Task: estimate the r²SCAN result for orthorhombic BaCu$_2$PbS$_4$ [Ama2].
Answer: total magnetic moment per atom 0.00 μB/atom

Task: estimate the r²SCAN result for tetragonal Cs$_3$F$_{12}$Mn$_4$ [P4/mmm] (remark: the magnetic order is undecided).
Answer: total magnetic moment per atom 0.00 μB/atom

Task: estimate the HSE result for cubic CsH$_3$Pb [Pm$\bar{3}$m].
Answer: calculated band gap 0.09 eV

Task: estimate the r²SCAN result for orthorhombic Ir$_6$Mn$_6$V [Cmmm] (remark: the magnetic order is undecided).
Answer: maximum local magnetic moment 3.72 Bohr magnetons, magnetisation μ$_{0M}$ 0.00 T, absolute value of the spin polarization at E$_F$ 0.0 % and energy advantage of parallel spin alignment over the best alternative arrangement -432 meV per magnetic atom

Task: estimate the r²SCAN+rVV10 result for hexagonal CaEu$_2$H$_6$ [P$\bar{6}$2m].
Answer: average volume per atom 12.6 Å3/atom

Task: estimate the r²SCAN+U result for rhombohedral Fe$_5$Li$_3$O$_{12}$ [R3] (remark: the magnetic order is undecided).
Answer: maximum local magnetic moment 3.84 Bohr magnetons, magnetisation μ$_{0M}$ 0.20 T, absolute value of the spin polarization at E$_F$ 15 % and energy advantage of parallel spin alignment over the best alternative arrangement -60 meV per magnetic atom

Q: What does r²SCAN give for triclinic B$_2$C$_2$NaO$_{12}$V$_3$ [P$\bar{1}$]?
A: The average volume per atom is 9.4 Å3/atom.

Task: estimate the r²SCAN result for Co$_7$W$_6$ mu phase.
Answer: maximum local magnetic moment 1.87 Bohr magnetons, magnetisation μ$_{0M}$ 0.42 T, absolute value of the spin polarization at E$_F$ 10 % and energy advantage of parallel spin alignment over the best alternative arrangement -7 meV per magnetic atom

Task: estimate the r²SCAN+rVV10 result for orthorhombic CaO$_5$V$_2$ [Pmmn].
Answer: density 3.78 g/cm³, ΔE vs. competing phases -2 meV/atom and atomization energy per atom 6.24 eV per atom

Q: What does r²SCAN give for MgCrV2O6 [R3]?
A: The atomization energy per atom is 5.82 eV per atom.

Q: What does r²SCAN+rVV10 give for monoclinic MnI$_2$·2H$_2$O [C2/m]?
A: The average volume per atom is 17.2 Å3/atom.

Q: What does r²SCAN give for Nb2BC [Cmcm]?
A: The average volume per atom is 11.5 Å3/atom.

Task: estimate the GGA-PBE result for rhombohedral Al$_5$Co$_2$Ni$_6$Si$_3$ [R3].
Answer: density 6.04 g/cm³, ΔE vs. competing phases 10 meV/atom, atomization energy per atom 4.95 eV per atom and DOS at the Fermi level 0.20 per eV per atom

Task: estimate the r²SCAN result for aragonite-type praseodymium borate.
Answer: density 5.51 g/cm³ and ΔE vs. competing phases -94 meV/atom

Task: estimate the r²SCAN result for LuFeB4 [Cmmm].
Answer: total magnetic moment per atom 0.24 μB/atom

Q: What does DD-RSH-CAM with spin-orbit coupling give for Cs2LuAlO4 [I-4]?
A: The calculated band gap is 6.90 eV.

Task: estimate the HSE result for CsCl-type cesium hydride.
Answer: calculated minimum vertical gap between the valence and conduction bands 3.66 eV
In the lab, CsH (Fm-3m) shows a band gap of 4.4 eV (at zero pressure).

Q: What does r²SCAN give for orthorhombic B$_3$FeW$_3$ [Cmcm]?
A: The total magnetic moment per atom is 0.22 μB/atom.

Task: estimate the GGA-PBEsol result for rhombohedral Hf$_2$N$_4$UZr [R$\bar{3}$m].
Answer: Hubbard-I promotion energy of an f electron into empty conduction states 3.4 eV

Q: What does r²SCAN+rVV10 give for monoclinic Br$_2$Cl$_3$CuRb [C2/c]?
A: The maximum local magnetic moment is 0.57 Bohr magnetons, the magnetisation μ$_{0M}$ is 0.00 T and the energy advantage of parallel spin alignment over the best alternative arrangement is -2 meV per magnetic atom.

Task: estimate the r²SCAN+U+rVV10 result for NaTiCl3 [Pnma].
Answer: density 2.70 g/cm³ and ΔE vs. competing phases 22 meV/atom

Task: estimate the the learned potential PET-MAD, at its own relaxed structure and not DFT's result for NaBiO3 [R3c].
Answer: MLIP-relaxed volume 13.18 Å3/atom and energy relative to competing phases (MLIP) 51 meV/atom
Measurements on NaBiO3 (R-3) find a volume of 14.31 Å³/atom (diffraction).

Task: estimate the r²SCAN+U result for CoTiF8 [Cm].
Answer: formation energy -2.61 eV per atom

Q: What does r²SCAN give for hexagonal PtSnY [P6$_3$mc]?
A: The total magnetic moment per atom is 0.00 μB/atom.

Q: What does HSE give for orthorhombic CsCuSe$_4$W [Pma2]?
A: The calculated minimum vertical gap between the valence and conduction bands is 2.04 eV.

Q: What does r²SCAN give for tetragonal BeMgTe$_2$ [I$\bar{4}$2d]?
A: The total magnetic moment per atom is 0.00 μB/atom.

Task: estimate the r²SCAN+rVV10 result for CsAtF6 [R-3].
Answer: formation energy -2.28 eV per atom

Q: What does r²SCAN give for orthorhombic NiO$_6$Pt$_2$Zn [Cmmm]?
A: The total magnetic moment per atom is 0.00 μB/atom.

Q: What does HSE give for rhombohedral ordered WTe$_{1.5}$S$_{0.5}$ [R3m]?
A: The calculated band gap is 1.18 eV.

Q: What does GGA-PBE give for Li10Si2As [P-6m2]?
A: The density is 1.50 g/cm³, the ΔE vs. competing phases is 61 meV/atom, the atomization energy per atom is 2.50 eV per atom and the DOS at the Fermi level is 0.14 per eV per atom.

Task: estimate the r²SCAN result for monoclinic GdO$_6$OsSr$_2$ [C2/m].
Answer: first-step weight loss due to O$_2$ release 6.5 %

Q: What does r²SCAN give for Sr2GdBiO6 [P21/c]?
A: The decomposition energy per O$_2$ released is 2.85 eV per molecule and the first-step weight loss due to O$_2$ release is 2.5 %.